{"compound": "Ir1 Si4 Ti3", "space_group": "Pm", "system": "-1% [001] uniaxial strain", "method": "PET-OMat-S (machine-learned potential)", "volume [Å³ per atom]": 14.5}
{"compound": "B2 C2 Cd3 Pb3", "space_group": "P6̄m2", "method": "DFT (PBE)", "volume [Å³ per atom]": 20.0}
{"compound": "Ba1 Ga1 Ni2 Si1", "space_group": "I4mm", "method": "MACE-MPA-0 (machine-learned potential)", "remark": "without LO-TO splitting", "highest zone-center phonon frequency [cm⁻¹]": 327}
{"compound": "C3 Ta2 V1", "space_group": "C2/m", "system": "ordered, space group C2/m", "method": "DFT (LDA)", "density of states within about 0.4 eV of the Fermi level [states/eV per atom]": 0.423}
{"compound": "anatase-type SnO2", "space_group": "I41/amd", "method": "DFT (PBEsol)", "bulk modulus [GPa]": 152, "measured": "SnO2 (P42/mnm): bulk modulus = 203 GPa (polycrystal, ultrasonic)"}
{"compound": "half-Heusler MgCuSb", "system": "-0.75% isotropic strain within the (001) plane", "method": "AM05", "lowest optical phonon at the zone centre (negative if imaginary) [cm⁻¹]": 171.3}
{"compound": "magnesium tin nitride", "space_group": "P3m1", "method": "DFT (PBE)", "formation energy [eV per atom]": -0.22}
{"compound": "Ge1 O8 Si2 Sn1", "space_group": "Pmmm", "system": "+1.5% [010] uniaxial strain", "method": "AM05", "mean electron effective mass [electron masses]": 0.29}
{"compound": "VS", "space_group": "Cmcm", "method": "RPBE", "remark": "doubtful: a missing or small moment may come from starting with too little spin, or none", "calculated band gap [eV]": 0.00}
{"compound": "vacancy-ordered double perovskite cesium tin(IV) chloride", "system": "-3% isotropic strain within the (001) plane", "method": "HSE06@PBE", "calculated band gap [eV]": 3.79, "measured": "unstrained Cs2SnCl6 (Fm-3m): optical gap = 4.39 eV (powder, UV-vis absorption edge)"}
{"compound": "La1 Ni1 O4 Sc1", "space_group": "I4mm", "system": "at p = 2 GPa", "method": "DFT (PBEsol)", "change in volume [%]": -1.189}
{"compound": "S2 Se3 Te3 Zr4", "space_group": "P3m1", "method": "DFT (r2SCAN)", "remark": "doubtful: it includes the strain energy of another functional's geometry", "formation energy [eV per atom]": -1.28}